First-principles data

According to r2SCAN, Zr3Sn4Sb2 [C2] has a formation energy of -0.49 eV per atom.
According to r2SCAN, intermetallic ZrMnPt6 [P4/mmm, tetragonal] has a formation energy of -0.83 eV per atom.
At the r²SCAN+rVV10 level, the yttrium molybdenum nitride YMoN3 [Pna2_1, orthorhombic] shows a formation energy of -1.14 eV per atom.
At the r²SCANh level, BaCdO2 [Pnma] shows a formation energy of -2.05 eV per atom.
At the PBEsol level, the hafnium aluminum oxide Hf3AlO [Cmcm, orthorhombic] shows a formation energy of -1.25 eV per atom.
At the PBE0 level, Na2TiNbSi2O8(PO4) [Cc] shows a formation energy of -2.73 eV per atom.
According to r2SCAN, the lanthanum magnesium antimonide La2MgSb4 [P-4m2, tetragonal] has a formation energy of -0.99 eV per atom.
At the r²SCAN+rVV10 level, SnO2 (tin(IV) oxide) [P-3m1, trigonal] shows a formation energy of -1.71 eV per atom. Measurements on SnO2 (tetragonal, P42/mnm) find a formation enthalpy of -581 kJ/mol (293 K).
At the HSE06 level, the tantalum oxide Ta3O8 [Pmc2_1, orthorhombic] shows a formation energy of -2.69 eV per atom.
According to r2SCAN, the calcium cadmium beryllium oxide CaCd2BeO4 [I-42m, tetragonal] has a formation energy of -2.02 eV per atom.
At the vdW-DF-cx level, Si2Te [Cmcm] shows a formation energy of 0.04 eV per atom.
According to r2SCAN, CaMg4Cu2 [P42/mnm] has a formation energy of -0.06 eV per atom.
At the r2SCAN level, the yttrium silver oxide YAg3O4 [Pm-3n, cubic] shows a formation energy of -1.12 eV per atom.
At the r2SCAN level, ZnNiSi2O6 [C2/c] shows a formation energy of -2.37 eV per atom.
According to r2SCAN, intermetallic YCu4Zn4Ga4 [I4/mmm, tetragonal] has a formation energy of -0.29 eV per atom.
According to r²SCAN+rVV10, the magnesium cadmium telluride Mg4CdTe5 [P3m1, trigonal] has a formation energy of -0.93 eV per atom.
At the r2SCAN level, Ca2Nb2O7 (calcium pyroniobate) [C2/m, monoclinic] shows a formation energy of -3.17 eV per atom. Experiment gives Ca2Nb2O7 (P21) a formation enthalpy of -3346 kJ/mol (298.15 K).
According to r2SCAN, TlFe2Cl6 [C2/c] has a formation energy of -1.12 eV per atom.
According to r2SCAN, the zirconium boride Zr2B [Cmcm, orthorhombic] has a formation energy of -0.46 eV per atom.
At the HSE06+D3 level, BiS2 (bismuth disulfide) [C2/m, monoclinic] shows a formation energy of -0.36 eV per atom.
According to HSE06, the tin molybdenum oxide Sn2MoO6 [P2_1/c, monoclinic] has a formation energy of -1.72 eV per atom.
At the r²SCAN+rVV10 level, the indium tin selenide InSnSe [R-3m, rhombohedral] shows a formation energy of -0.36 eV per atom.
According to r²SCAN+rVV10, zinc blende mercury(II) selenide [F-43m, cubic] has a formation energy of -0.23 eV per atom. Measurements on it find a formation enthalpy of -57 kJ/mol (α, 298.15 K, third-law evaluation, uncertainty 20, torsion-effusion vapour pressure).
According to HSE06+D3, the potassium indium oxide KInO2 [R-3m, rhombohedral] has a formation energy of -1.75 eV per atom.